* Al2SiO5 [Cmcm, orthorhombic]: rigid-ion Morse (force field) (remark: doubtful: it relaxed to a cell whose proportions differ from the given one's by over 8%) volume 9.4 Å^3/atom [observed: Al2SiO5 (P-1): volume 9.14 Å³/atom (diffraction)]
* PtAl [R-3m, rhombohedral]: SevenNet-l3i5 (machine-learned potential) volume 15.3 Å^3/atom
* thortveitite (scandium pyrosilicate), pressure: 3 GPa: HSE06 CBM effective mass 1.75 mₑ
* Al4NPAs2 [P-4m2, tetragonal]: BEEF-vdW compression modulus 86 GPa